First-principles data

When rhombohedral MgGeN2 (R3m) is calculated with DFT (LDA) (remark: doubtful: the gap is so narrow that the bands may be crossed or inverted), the calculated minimum direct energy gap is 0.123 eV. In the lab, MgGeN2 (Pna21) shows a band gap of 4.28 eV (film, optical transmittance).
When monoclinic NaCrTeS4 (P2/m) ([010] axis strained by -4.5%, remaining dimensions unchanged) is calculated with DFT (PBE), the average distance from each atom to its closest neighbor is 2.516 Å, the shortest S–neighbor distance in the first coordination shell is 2.422 Å and the maximum distance from S to its first-shell neighbors is 2.895 Å.
We ran DFT (LDA) on B1 ZnO and found that its cell volume per atom is 9.2 Å³ per atom. Measurements on ZnO (P63mc) find a volume of 11.90 Å³/atom (293 K, diffraction).
We ran DFT (LDA) on trigonal MoC (P3m1) (under biaxial strain of +1.5% in the (0001) plane) and found that its cell length a is 3.558 Å, its c is 21.24 Å, its D_calc is 7.701 g/cc, its average distance from each atom to its closest neighbor is 2.051 Å, its shortest C–neighbor distance in the first coordination shell is 2.033 Å and its maximum distance from C to its first-shell neighbors is 2.181 Å. As measured, unstrained MoC (phase not stated) has a density of 8.78 g/cm³ (293 K, theoretical, from lattice parameters).
We ran PET-OMAD-S (machine-learned potential) on orthorhombic Ge7Si (Amm2) (applied [001]–[100] shear of +4.5%) and found that its total energy per atom referenced to zero strain is 7.294 meV atom⁻¹ and its shear stress is 2.306 GPa.
We ran DFT (r2SCAN) on a sheet of TiTe2 and found that its density of states N(E) averaged over approximately EF ± 0.2 eV is 0.404 states/eV per atom.
When 14H-SiC (P3m1) (+2% biaxial strain in the (0001) plane) is calculated with DFT (PBE), the hole effective mass (harmonic mean over directions) is 0.505 m₀ and the ⟨σ∥⟩ (tension positive) is 10.61 GPa. Experiment gives unstrained SiC (6H, P63mc) a hole mass of 1 m_e (single overall value).
We ran MACE-MPA-0 (machine-learned potential) on monoclinic Sc2InAlN4 (P2/m) (uniaxially strained by +2.25% along [001]) and found that its total energy per atom referenced to zero strain is 5.528 meV atom⁻¹ and its uniaxial tensile stress (negative in compression) is 7.007 GPa.
When trigonal In3P2As (P3m1) is calculated with DFT (PBEsol), the formation energy from the elements is -0.20 eV per atom.
We ran DFT (r2SCAN) on monoclinic In5Al3N8 (C2/m) (under biaxial strain of +1% in the (010) plane) and found that its cell volume per atom is 11.2 Å³ per atom.
When a 2D slab of TaNbSe2S2I4 (+3% in-plane uniaxial strain perpendicular to the shortest lattice vector) is calculated with r2SCAN+rVV10, the ionization potential is 5.35 eV.
When PbSnO3 (P4mm) (on the lattice of PbTiO3) is calculated with hybrid DFT (HSE06), the calculated VBM–CBM gap is 3.01 eV. As measured, unstrained PbSnO3 (Fd-3m) has a band gap of 2.8 eV (powder, UV-vis diffuse reflectance).
When VNbO4 (P21/c) (spins alternating (001) planes) is calculated with DFT (PBE), the cell length a is 5.599 Å, the unit-cell parameter b is 4.735 Å, the c is 5.605 Å, the D_calc is 5.149 g/cc and the average distance from each atom to its closest neighbor is 1.995 Å.
When tetragonal Sr3TiMoO7 (I4mm) (under biaxial strain of +2% in the (100) plane) is calculated with DFT (PBE), the cell volume per atom is 13.8 Å³ per atom.
When trigonal Sc2InGaN4 (P3m1) is calculated with DFT (PBEsol), the hole effective mass (harmonic mean over directions) is 0.618 m₀.
When orthorhombic In2TeS (Fdd2) is calculated with PET-MAD-S 1.6 (machine-learned potential), the formation energy from the elements is -0.54 eV per atom.
We ran WC on perovskite KMgF3 (Pm-3m) and found that its formation energy from the elements is -3.29 eV per atom.
When tetragonal Hg2SeS (P-4m2) (under biaxial strain of -3.6% in the (100) plane) is calculated with SevenNet-l3i5 (machine-learned potential), the cell volume per atom is 27.9 Å³ per atom.
When orthorhombic ZrSnO4 (Pnc2) is calculated with DFT (PBE) (remark: doubtful), the hole effective mass (harmonic mean over directions) is 2.501 m₀.
We ran WC on trigonal CuGaS2 (P3m1) (remark: doubtful) and found that its density of states N(E) averaged over approximately EF ± 0.2 eV is 0.084 states/eV per atom.
When hcp In (P6_3/mmc) is calculated with DFT (PBE), the cell volume per atom is 28.1 Å³ per atom. In experiments on In (I4/mmm), the volume is 25.49 Å³/atom (diffraction).
We ran r2SCAN+rVV10 on L10 FePd (P4/mmm) (ferromagnetic order) and found that its net magnetic moment μ is 1.72 μB per atom. In experiments on Fe0.5Pd0.5 (alloy, Fm-3m), the saturation moment per atom is 1.604 μB.
When monoclinic MgZnTi2O6 (C2/c) is calculated with PBE+U, the calculated minimum direct energy gap is 3.909 eV.
We ran DFT (PBEsol) on beta-tin Si (uniaxially strained by +1.5% along [110]) and found that its mean ε_trans is -0.436 %.